r2SCAN+U run on copper tungsten oxide (Cu4WO5) (I-4), (1 2 1) surface plane (remark: may be polar) finished: surface formation energy = 0.65 J/m2
r2SCAN+rVV10 run on lanthanum praseodymium telluride (LaPrTe2) (R-3m) finished: formation energy from the elements = -1.78 eV per atom
r2SCAN run on cesium platinum arsenide (CsPt10As3) (Amm2) finished: cell volume per atom = 18.8 Å3/atom
Boltzmann equation in the hybrid HSE06 run on iron aluminum silicide (Fe3Al2Si3) (P-1) finished: relative coherence contribution to the lattice thermal conductivity at 300 K (BTE, HSE06) = 3.00 %, max-to-min anisotropy ratio of the phonon thermal conductivity at 300 K from HSE06 BTE calculations = 1.24, HSE06 Boltzmann-transport lattice thermal conductivity κ_l along the poorest-conducting direction at 300 K = 12.14 W m-1 K-1, average phonon linewidth-to-frequency ratio at 300 K from the Boltzmann transport equation with HSE06 = 0.60 %, Tr(κ_ph)/3 at 300 K at the HSE06 level = 13.86 W m-1 K-1
Boltzmann equation in r2SCAN+rVV10 run on tin arsenide (SnAs) (P6_3/mmc), temperature: 300 finished: average frequency-normalised phonon linewidth at 300 K (Boltzmann transport, r2SCAN) = 0.59 %, fractional contribution of intermode tunnelling to κ_ph at T = 300 K from the phonon Boltzmann equation in r2SCAN = 0.15 %
r2SCAN+rVV10 run on potassium silver zinc telluride (KAgZnTe2) (Pnma), temperature: 300 finished: largest eigenvalue of κ_lat (r2SCAN, phonon BTE, T = 300 K) = 0.76 W m-1 K-1, isotopically pure average lattice thermal conductivity at 300 K (r2SCAN, BTE) = 0.62 W m-1 K-1, four-phonon scattering fraction for heat-carrying modes at 300 K from the Boltzmann transport equation with r2SCAN = 11.8 %, phonon mean free path at which the normalized cumulative κ_L reaches 0.5 (BTE with r2SCAN, T = 300 K) = 18.6 nm, aa component of the lattice thermal conductivity tensor at 300 K (BTE with r2SCAN force constants) = 0.50 W m-1 K-1, BTE-calculated b-direction phonon thermal conductivity κ_ph at 300 K in r2SCAN = 0.76 W m-1 K-1
a learned potential, at 300 K with vibrations, on a structure that the potential relaxed and DFT didn't run on BaLa2ZnO5 (I4/mcm) finished: volume at 300 K from a machine-learned potential including vibrational effects = 15.36 Å3/atom [experimental value: volume = 15.38 Å³/atom (diffraction)]
r2SCAN, of the electrons alone, at long wavelengths run on sodium lithium aluminum fluoride (Na11LiAl4F24) (R-3) finished: birefringence = 0.002, n = 1.358
r2SCAN run on Ga5Mg5SrBa4Na5Se20 (I-4) finished: optical dielectric constant = 5.03, lowest zone-centre optical mode frequency = 37 cm-1, highest phonon frequency at Γ with the non-analytical term correction = 331 cm-1, average frequency of the IR-active modes = 102 cm-1
r2SCAN run on barium titanium oxide (Ba2TiO4) (P2_1/c) finished: B_0 = 70 GPa
r2SCAN, quasi-harmonic to first order run on erbium gallium oxide (ErGaO3) (P6_3cm) finished: average linear CTE at 300 K (r2SCAN) = 7.6 ×10⁻⁶ K⁻¹, linear thermal expansivity α averaged from 300 K to 1000 K using the r2SCAN meta-GGA = 8.9 ×10⁻⁶ K⁻¹, average Grüneisen parameter at 300 K (r2SCAN) = 1.49, r2SCAN thermal pressure coefficient at 300 K = 4.00 MPa/K, r2SCAN lattice thermal expansion coefficient (1/a)(da/dT) at 300 K = 11.4 ×10⁻⁶ K⁻¹, r2SCAN b-axis CTE at 300 K = 11.4 ×10⁻⁶ K⁻¹
PBEsol run on BaRu2B2 (I4/mmm) finished: logarithmic average phonon frequency ω_log = 16.3 meV, intrinsic London penetration depth = 110 nm, superconducting coherence length in the clean limit = 53 nm, relative spread of the superconducting gap Δ_k across the Fermi surface = 58 %, product λ⟨ω²⟩ of EPC constant and mean square phonon frequency = 504 meV²